DFT results

vanadium(V) oxide (#2)
functional: HSE06
theoretical VBM–CBM gap: 3.2 eV
measured: V2O5 (Pmmn): band gap 2.17 eV

STO (#99)
functional: PBEsol
remark: without LO-TO splitting
highest-frequency Γ mode without LO–TO splitting: 547 cm^-1
measured: SrTiO3 (cubic perovskite, Pm-3m): highest zone-centre phonon 546 cm⁻¹ (earlier experimental reports)

magnesium silicon nitride (#160)
functional: r2SCAN
theoretical VBM–CBM gap: 2.1 eV
measured: MgSiN2 (Pna21): band gap 5.6 eV (X-ray emission and absorption)

Ga7P6As (Imm2)
functional: GFN1-xTB (tight binding)
lowest zone-center optical phonon frequency (negative if imaginary): 53.07 cm^-1

hafnium orthosilicate (#164)
functional: PBE
volume per atom: 23 A^3/atom
measured: HfSiO4 (I41/amd): volume 10.73 Å³/atom (diffraction)

La2Mn2O3Se2 (#139), -3% axial strain in the [100] direction
functional: HSE03
net magnetic moment μ: 0.0 μB per atom

SnSb (P4/mmm), +1.5% uniaxial strain along [110]
functional: WC
remark: doubtful
mean Fermi velocity ⟨v_F⟩: 11.86 10⁵ m/s

SiC7 (#215), biaxial ε_∥ = +1%, (001) plane
functional: PBE
lowest zone-center optical phonon frequency (negative if imaginary): 522.3 cm^-1
orientationally averaged electronic relative permittivity ε_r,∞: 6.543

IrIn6Si2O8 (Fm-3m), -3.6% biaxial strain in the (001) plane
functional: PBE
ρ: 6.968 g/cm³
avg. NN distance r_NN: 1.976 Å
minimum distance from In to its nearest neighbors: 2.348 Å
longest In–X distance (X = first-shell neighbor): 2.559 Å
strain perpendicular to the (001) plane: 4.674 %

Li4SrN2 (lithium strontium nitride) (#141), biaxial ε_∥ = -1%, (001) plane
functional: r2SCAN
theoretical VBM–CBM gap: 1.4 eV

perovskite KTO
functional: r2SCAN
electron effective mass: 0.42 mₑ
measured: electron mass 0.69 m_e (perovskite)

ordered Mg0.5Zn0.5O (#156), +2% axial strain in the [0001] direction
functional: rigid-ion Morse (force field)
energy relative to the unstrained structure: 1.179 meV per atom
σ (uniaxial, tension positive): 1.705 GPa

LiFeAsO4 (I-4)
functional: PET-OMat-S (machine-learned potential)
volume per atom: 14 A^3/atom

Ge2ScGa3S8 (#21)
functional: RPBE
electronic density of states near the Fermi level (within about 0.4 eV): 0.198 states/eV per atom

GaAlN2 (Cm), Cm order with 56% unlike pairs
functional: PET-OMAD-S+D3(BJ) (machine-learned potential)
enthalpy of formation: -1.1 eV per atom

cubic cesium lead tribromide (#221), +2% biaxial strain in (111), no Poisson relaxation
functional: AM05
remark: doubtful
energy relative to the unstrained structure: 3.905 meV per atom

K2PbSnH6 (P4/mmm)
functional: r2SCAN
electronic density of states near the Fermi level (within about 0.2 eV): 0.088 states/eV per atom

AgAlO2 (P63/mmc), +1.5% biaxial strain in the (0001) plane, other dimensions held
functional: PBEsol+D3(BJ)
theoretical VBM–CBM gap: 1.5 eV
measured: unstrained AgAlO2 (β, cristobalite type): band gap 2.83 eV

iron palladium (#194)
functional: PBEsol
unit-cell edge length a: 2.669 Å
length of lattice vector c: 8.575 Å
ρ: 10.18 g/cm³
avg. NN distance r_NN: 2.640 Å
minimum distance from Pd to its nearest neighbors: 2.640 Å
longest Pd–X distance (X = first-shell neighbor): 2.669 Å

Sr2RuPbO6 (strontium ruthenium lead oxide) (#87), constrained to the Sr2RuSnO6 lattice
functional: PBE
density of states at the Fermi level: 0.269 states/eV per atom
spin polarisation near the Fermi level: -88.36 %
largest on-site spin moment: 1.532 μ_B

TiHfGe2Si2 (#5), constrained to the TiTaGe2Si2 lattice
functional: LDA
electronic density of states near the Fermi level (within about 0.2 eV): 0.330 states/eV per atom

GeSi2N4 (#160), -3% axial strain in the [0001] direction
functional: GFN1-xTB (tight binding)
theoretical VBM–CBM gap: 2.6 eV

Hg6TeS2Se3 (#5)
functional: Stillinger-Weber (force field)
volume per atom: 28 A^3/atom

SnSi3O8 (P3m1)
functional: LDA
volume per atom: 19 A^3/atom

In2SbBr (#187)
functional: rev-vdW-DF2
volume per atom: 41 A^3/atom

ferberite (FeWO4) (P2/c), +1.5% shear strain between [100] and [010]
functional: PBEsol
net magnetic moment μ: 0.7 μB per atom

ordered W0.6Mo0.4 (#12)
functional: LAK
electronic density of states near the Fermi level (within about 0.2 eV): 0.428 states/eV per atom

SnGe2Si3N8 (#12), +1.2% axial strain in the [100] direction
functional: PBEsol
remark: without LO-TO splitting
highest-frequency Γ mode without LO–TO splitting: 848 cm^-1

AuSn2Sb2 (gold tin antimonide) (#21)
functional: LDA
remark: doubtful: it includes the strain energy of another functional's geometry
enthalpy of formation: 0.0 eV per atom

In2AlAsSb2 (I-4m2)
functional: PET-MAD-S 1.6 (machine-learned potential)
volume per atom: 31 A^3/atom

pyrite-type RuS2 (Pa-3), +0.75% biaxial strain in the (001) plane
functional: HSE06@PBE
theoretical VBM–CBM gap: 1.7 eV
measured: unstrained RuS2 (Pa-3): band gap 1.4 eV

Sc6BiSb (P-6m2)
functional: PBE
electronic density of states near the Fermi level (within about 0.2 eV): 1.389 states/eV per atom